When La2CdS4 in Fd-3m is calculated with MACE-MPA-0 (machine-learned potential), the longitudinal speed of sound in a polycrystal is 4.182 km/s, the transverse speed of sound in a polycrystal is 1.944 km/s and the elastic Debye temperature is 211.5 K. In the lab, unstrained NbN (Fm-3m) shows a Debye temperature of 363 K (calorimetric, heat capacity). In the lab, unstrained NbN (hexagonal epsilon-NbN, P63/mmc) shows a longitudinal speed of sound of 8.77 km/s (ceramic, 300 K, ultrasonic interferometry) and a transverse speed of sound of 4.91 km/s (ceramic, 300 K, ultrasonic interferometry). We ran MACE-MPA-0 (machine-learned potential) on rock-salt niobium nitride (at the lattice parameters of HfN) and found that its longitudinal speed of sound in a polycrystal is 6.284 km/s, its transverse speed of sound in a polycrystal is 2.675 km/s and its elastic Debye temperature is 397.2 K. Experiment gives PbSe (Fm-3m) a longitudinal speed of sound of 3220 m/s (NaCl type), a transverse speed of sound of 1760 m/s (NaCl type) and a Debye temperature of 141 K (rock-salt). We ran LDA on B1 lead selenide and found that its longitudinal speed of sound in a polycrystal is 3.379 km/s, its transverse speed of sound in a polycrystal is 1.905 km/s and its elastic Debye temperature is 210.2 K. When cubic Cl3 K1 Pb1 in Pm-3m, #221 is calculated with MACE-MPA-0 (machine-learned potential), the longitudinal speed of sound in a polycrystal is 3.163 km/s, the transverse speed of sound in a polycrystal is 1.616 km/s and the elastic Debye temperature is 161.6 K. We ran MACE-MPA-0 (machine-learned potential) on TiNbRu2 in Fm-3m and found that its longitudinal speed of sound in a polycrystal is 5.340 km/s, its transverse speed of sound in a polycrystal is 2.267 km/s and its elastic Debye temperature is 307.5 K. We ran r2SCAN on hexagonal tantalum nitride in P63mc, #186 and found that its longitudinal speed of sound in a polycrystal is 5.436 km/s, its transverse speed of sound in a polycrystal is 2.521 km/s and its elastic Debye temperature is 360.0 K. As measured, VPd3 (I4/mmm) has a longitudinal speed of sound of 5.14 km/s (by ultrasonic measurement, on a polycrystal) and a transverse speed of sound of 2.66 km/s (by ultrasonic measurement, on a polycrystal). We ran SevenNet-l3i5 (machine-learned potential) on VPd3 in Pm-3m (remark: not the ground state) and found that its longitudinal speed of sound in a polycrystal is 5.085 km/s, its transverse speed of sound in a polycrystal is 2.533 km/s and its elastic Debye temperature is 343.8 K. When CuAu-ordered In0.5Ga0.5Sb is calculated with AM05 (remark: doubtful: the k-mesh, or the interpolation on it, may be too coarse), the longitudinal speed of sound in a polycrystal is 3.687 km/s, the transverse speed of sound in a polycrystal is 2.050 km/s and the elastic Debye temperature is 213.6 K.